Simulation summary

formula & symmetry & case & method & remark & result & measured \\
\hline
S4 Sc4 Te3 & C2/m & - & DFT (PBEsol) & - & heat of formation -1.6 eV/atom & - \\
Co2 Ga3 Ni1 & P4/mmm & - & DFT (r2SCAN) & - & heat of formation -0.3 eV/atom & - \\
Nb3V3Fe2 & C2/m & - & DFT (r2SCAN) & - & density 7.966 g/cm3; mean distance to the closest neighbouring atom 2.623 Å; lattice parameter a 8.529 Å; unit cell dimension b 6.113 Å; c lattice constant 6.086 Å; conventional unit-cell parameter β 134.5 degrees & - \\
vanadium dioxide & Cmcm & +0.75% biaxial strain in the (001) plane & DFT (PBEsol) & - & DOS near E$_F$ (about ±0.4 eV) 0.428 states/eV per atom; spin polarization near the Fermi level 83.23 %; maximum atom-resolved spin moment 1.570 μ_B; ΔE vs. the undeformed cell 0.753 meV per atom; half-trace of the in-plane stress tensor (compression negative) 1.825 GPa & - \\
In1 Pd8 & I4/mmm & - & PET-OMat-S (machine-learned potential) & - & G$_H$ 38.04 GPa; VRH Young's modulus 105.0 GPa; single-crystal elastic constant C11 223.9 GPa; single-crystal elastic constant C12 86.16 GPa; single-crystal elastic constant C13 131.3 GPa; single-crystal elastic constant C33 170.2 GPa & - \\
Mg2 Se4 Si1 & P$\bar{3}$m1 & - & hybrid DFT (HSE06) & - & heat of formation -1.0 eV/atom & - \\
Ag1 Sc1 Se2 & P3m1 & on the lattice of ScAgS2 & hybrid DFT (HSE06) & - & theoretical minimum direct band gap 2.323 eV; single-crystal elastic constant C11 125.1 GPa; single-crystal elastic constant C12 87.01 GPa; single-crystal elastic constant C13 96.74 GPa; single-crystal elastic constant C33 162.0 GPa; single-crystal elastic constant C44 -22.39 GPa & - \\
In7Te & Fm-3m & +1.5% uniaxial strain along [110], other dimensions held & DFT (PBEsol) & doubtful: the k-mesh, or the interpolation on it, may be too coarse & DOS near E$_F$ (about ±0.2 eV) 0.385 states/eV per atom; ΔE vs. the undeformed cell 1.232 meV per atom; uniaxial stress (tension positive) 0.957 GPa & - \\
Ta7Ni & Im-3m & +0.75% biaxial strain in the (110) plane & MACE-MPA-0 (machine-learned potential) & - & ΔE vs. the undeformed cell 1.463 meV per atom; half-trace of the in-plane stress tensor (compression negative) 1.776 GPa & - \\
Al1 Mg3 & I4/mmm & - & PET-OMAD-S (machine-learned potential) & - & mean atomic volume 20 Å³/atom & - \\
Au2 Ni1 Pd3 & P4/mmm & spins ferromagnetic & PBEsol+SOC & - & net spin moment 0.2 μB per atom & - \\
Zr3Rh & Pm-3n & - & DFT (PBEsol) & - & DOS near E$_F$ (about ±0.2 eV) 1.251 states/eV per atom; single-crystal elastic constant C11 180.9 GPa; single-crystal elastic constant C12 110.2 GPa; single-crystal elastic constant C44 -14.22 GPa & - \\
Co4 Ir3 Pt1 & P4mm & - & DFT (r2SCAN) & - & DOS near E$_F$ (about ±0.2 eV) 1.125 states/eV per atom; spin polarization near the Fermi level -21.74 %; maximum atom-resolved spin moment 2.055 μ_B & - \\
C1 Ga1 Rh3 & Pm$\bar{3}$m & - & HSEsol+SOC & - & mean atomic volume 12 Å³/atom & - \\
ordered PbSn$_{0.5}$Si$_{0.5}$P$_2$ & I$\bar{4}$ & - & DFT (r2SCAN) & - & theoretical energy gap 0.2 eV & - \\
ordered Pd$_4$Te$_{0.5}$Se$_{0.5}$ & C2 & +1% biaxial strain in the (001) plane & DFT (r2SCAN) & - & theoretical energy gap 0.0 eV & - \\
Au2 Ga1 Mg1 & P6$_3$/mmc & - & WC & - & mean atomic volume 18 Å³/atom & volume 17.91 Å³/atom (297 K, diffraction) \\
Cu1 Li14 Mn1 O9 & P3 & +3% biaxial strain in the (0001) plane, other dimensions held & DFT (r2SCAN) & - & mean distance to the closest neighbouring atom 1.939 Å; longest Li–neighbour distance in the first coordination sphere 2.554 Å & - \\
Al1 B1 Ga1 P3 & Cm & - & DFT (PBEsol) & - & bulk modulus B 104 GPa & - \\
As2 Cu2 Pb1 & I$\bar{4}$2d & - & OFR2 & doubtful: it includes the strain energy of another functional's geometry & heat of formation 0.2 eV/atom & - \\
Cd4 Mg2 Se1 Te5 & Cm & - & DFT (LDA) & - & electron effective mass 0.09 m0 & - \\
RuAsSe & P21/c & - & hybrid DFT (HSE06) & - & theoretical minimum direct band gap 1.698 eV; hole effective mass (harmonic mean over directions) 0.850 m0 & - \\
Na2 Se3 Si1 & Cmc2$_1$ & +1% biaxial strain in the (001) plane & hybrid DFT (HSE06) & - & longest Na–neighbour distance in the first coordination sphere 3.142 Å; lattice strain perpendicular to the (001) planes -0.560 % & - \\
Ti5Co6Ni & Immm & - & MACE-MPA-0 (machine-learned potential) & - & mean atomic volume 13 Å³/atom & - \\
Co7 Pt1 & Fm$\bar{3}$m & +2% biaxial strain in the (001) plane & PBEsol+SOC & - & DOS near E$_F$ (about ±0.2 eV) 1.173 states/eV per atom; maximum atom-resolved spin moment 1.766 μ_B; largest single-atom μ$_{orb}$ (magnitude) 0.073 μ_B & - \\
Be1 S2 Se2 Zn3 & R3m & - & DFT (PBEsol) & - & electron effective mass 0.16 m0 & - \\
Al1 Co3 Ni4 & P2/m & - & PET-OMat-S (machine-learned potential) & - & bulk modulus B 179 GPa & - \\
cadmium selenate & Pmn2$_1$ & - & DFT (PBEsol) & - & density 5.194 g/cm3; mean distance to the closest neighbouring atom 1.762 Å; lattice parameter a 6.571 Å; unit cell dimension b 4.969 Å; c lattice constant 5.001 Å; mean Se-site bond distance (CN = 4) 1.670 Å & - \\
Au1 Pt9 Sn2 & P4/mmm & - & DFT (PBEsol) & - & heat of formation -0.2 eV/atom & - \\
CrHfF6 & I4/mmm & spins alternating (001) planes & HSEsol & - & net spin moment 0.0 μB per atom & - \\
C$_6$H$_6$In$_2$F$_2$Se$_4$ & P$\bar{1}$ & at 1 GPa & CAM-B3LYP+SOC & - & theoretical energy gap 6.5 eV & - \\
F2 La2 O1 Se1 & R$\bar{3}$m & - & DFT (r2SCAN) & - & lattice parameter a 4.149 Å; c lattice constant 44.59 Å; density 6.158 g/cm3; mean distance to the closest neighbouring atom 2.521 Å; distance from fluorine to the closest atom in its first coordination shell 2.403 Å; longest F–neighbour distance in the first coordination sphere 2.730 Å & a = 4.181, c = 44.782 Å (single crystal, single-crystal X-ray diffraction) \\